First-principles data

[optB86b-vdW] PdCl (palladium monochloride) in Cmcm, No. 63: net moment = 0.00 μB/atom
[r²SCAN+rVV10] Cu4KSe4 in Cmmm, No. 65: volume = 22.7 Å³/atom
[r²SCAN+U] FeRuI6 in P-31m: energy of formation = -0.19 eV/atom
[r2SCAN] Ir5Si3 in Cmcm: volume = 14.0 Å³/atom
[r²SCAN+rVV10] AgTaCl7 in C2/m: volume = 26.0 Å³/atom
[HSE06] PbTeO3 (lead tellurite) in P4_1, No. 76: calculated band gap = 3.82 eV
[r²SCAN+rVV10] Mg3Mn4O8 in R-3m, No. 166: energy of formation = -2.41 eV/atom
[PBE] vysotskite (palladium sulfide) in P4_2/m, No. 84: volume = 17.7 Å³/atom; vs measured: volume = 17.08 Å³/atom (diffraction)
[r2SCAN] Ca2F6RbTl in Fm-3m, No. 225: electronic permittivity by r2SCAN = 2.44
[r2SCAN] F5Li2Pd in P-1, No. 2: net moment = 0.00 μB/atom
[r2SCAN] Na2C2 (sodium carbide) in Pnma, No. 62: net moment = 0.00 μB/atom
[r²SCAN+rVV10] BiC6F3 in P-1: calculated band gap = 0.00 eV